Computed values

## Na₂ZnCl₄ (sodium tetrachlorozincate) (Cmmm)
r2SCAN meta-GGA results
theoretical density: 2.540 g/cm^3
mean nearest-neighbour distance: 2.560 angstrom
cell length a: 8.059 angstrom
b-axis lattice constant: 11.00 angstrom
c-axis length: 3.734 angstrom
avg. NN distance at the Zn site (6 neighbors): 2.497 angstrom

## Ag₄TiTe₄ (I4̄2m)
optB88-vdW results
m_e*: 1.19 m₀

## ordered Sn₀.₂₅Si₀.₇₅O₂ (P3)
HSE06 hybrid DFT results
formation energy from the elements: -2.51 eV atom⁻¹

## Ba₂VO₄ (I4/mmm), ε_biax = +3% in the (100) plane, all other strains zero
HSE06 hybrid DFT results
remark: without LO-TO splitting
ω_max(Γ): 580 1/cm

## Ta₂Se₃ (P2₁/m), -3% isotropic strain within the (010) plane
DFT-LDA results
density of states within about 0.2 eV of the Fermi energy: 0.395 states/eV per atom
total energy per atom referenced to zero strain: 24.99 meV/atom
mean in-plane stress σ_∥ (positive = tensile): -7.111 GPa

## SrRhCl₆ (R3̄m)
AM05 results
density of states within about 0.2 eV of the Fermi energy: 0.821 states/eV per atom
spin polarization ratio near the Fermi energy: -68.96 %
max. atomic spin moment m_s: 0.549 Bohr magnetons

## AuCuSi (F4̄3m)
DFT (PBEsol) results
lowest zone-center optical phonon frequency (negative if imaginary): 131.0 1/cm
e-ph coupling constant: 0.466
conduction-electron mean free path at 300 K: 10.07 nm

## ordered Ba₀.₅Sr₁.₅MgAs₂ (Cm), uniaxial strain ∥ [001]: -0.75%
DFT (PBEsol) results
remark: without LO-TO splitting
ω_max(Γ): 275 1/cm

## CaPtSe₆ (P1̄)
r2SCAN meta-GGA results
volume: 29.9 A^3/atom

## TaAl (P6₃/mmc)
r2SCAN meta-GGA results
incompressibility: 167 GPa

## Hf2ZrN2 (C2/m)
HSE06 hybrid DFT results
volume: 14.0 A^3/atom

## Rh₂Co₃Ni (C2/m), uniaxial strain ∥ [001]: +2%
DFT-LDA results
density of states within about 0.2 eV of the Fermi energy: 1.551 states/eV per atom
spin polarization ratio near the Fermi energy: -14.30 %
max. atomic spin moment m_s: 1.725 Bohr magnetons

## HfV₂C₂ (R3̄m)
HSEsol results
lowest zone-center optical phonon frequency (negative if imaginary): 143.2 1/cm

## AcAg₂BS₄ (I222)
DFT (PBEsol) results
lowest zone-center optical phonon frequency (negative if imaginary): 21.40 1/cm

## CsK4CuO2Se (P4/mmm), -1.5% uniaxial strain along [001]
mBEEF results
total energy per atom referenced to zero strain: 1.311 meV/atom
σ_uniaxial (tensile > 0): -0.760 GPa

## Pb₄SnSe₂Te₃ (R3m), -4.5% isotropic strain within the (0001) plane
GFN1-xTB (tight binding) results
volume: 26.7 A^3/atom

## ordered MgSi₀.₇₅Ge₀.₂₅N₂ (P1), uniaxial strain ∥ [010]: +1.2%
r2SCAN meta-GGA results
lowest zone-center optical phonon frequency (negative if imaginary): 195.4 1/cm
mean electronic dielectric constant ε_∞: 4.214
n_∞ (orientational average): 2.053

## Cs₂Pb₂STe₂ (C2/m)
DFT (PBEsol) results
volume: 42.6 A^3/atom

## TaNi₂Ga (Fm3̄m)
PBEsol+DMFT results
largest lasting magnetic moment of any d shell in the paramagnetic regime: 0.054 Bohr magnetons
largest unscreened (instantaneous) d-shell local moment: 1.018 Bohr magnetons
quasiparticle mass enhancement: 1.194

## CdThF₆ (Fm3̄m)
DFT (PBEsol) results
formation energy from the elements: -3.32 eV atom⁻¹

## MnFePtAl (F-43m)
HSE06 hybrid DFT results
remark: doubtful: the run may have ended in a false, metastable or unconverged electronic or spin state
density of states within about 0.2 eV of the Fermi energy: 1.019 states/eV per atom
spin polarization ratio near the Fermi energy: -74.62 %
max. atomic spin moment m_s: 4.080 Bohr magnetons

## WPt₃ (P4/mmm)
optB88-vdW results
density of states within about 0.2 eV of the Fermi energy: 0.677 states/eV per atom
average Fermi velocity: 5.912 10⁵ m/s

## Mg₅PdIn (P4/mmm)
rev-vdW-DF2 results
density of states within about 0.2 eV of the Fermi energy: 0.330 states/eV per atom

## C₇Ge₄Si (P3m1)
DFT (PBEsol) results
density of states within about 0.4 eV of the Fermi energy: 0.113 states/eV per atom

## ZrAl₂ (zirconium dialuminide) (P6/mmm), uniaxial strain ∥ [11̄00]: -3%
vdW-DF3-opt2 results
density of states within about 0.2 eV of the Fermi energy: 0.380 states/eV per atom
average Fermi velocity: 6.335 10⁵ m/s
σ_uniaxial (tensile > 0): -5.809 GPa

## NiAuBi₂ (P3̄m1)
PET-OMat-S (machine-learned potential) results
C44: 29.58 GPa
ν_H: 0.350
longitudinal sound velocity v_l (polycrystalline): 3.025 km/s
S-wave velocity of the polycrystalline material: 1.452 km/s
Debye temperature from elastic constants: 170.7 K

## CsKPF₆ (P3m1)
HSE06 hybrid DFT results
calculated E_gap: 0.00 eV

## ordered Zn₀.₅Cd₀.₅SnPAs (C2), uniaxial strain ∥ [001]: +3%
DFT (PBEsol) results
lowest zone-center optical phonon frequency (negative if imaginary): 56.89 1/cm

## CsLiAu2F8 (Imm2)
DFT (PBEsol) results
remark: without LO-TO splitting
ω_max(Γ): 607 1/cm

## MoV₄ (I4/m)
DFT (PBEsol) results
density of states within about 0.2 eV of the Fermi energy: 1.357 states/eV per atom
VRH shear modulus G: 49.58 GPa
modulus of elasticity (Hill average): 138.0 GPa
C11: 296.4 GPa
C12: 185.6 GPa
C13: 151.8 GPa

## In₄Co₄BiSb₃ (P4̄3m)
PET-OMat-S (machine-learned potential) results
volume: 20.4 A^3/atom

## SrAg₂ (C2/m)
r2SCAN meta-GGA results
volume: 25.5 A^3/atom
experimental value: SrAg2 (Imma): volume 25.57 Å³/atom (diffraction)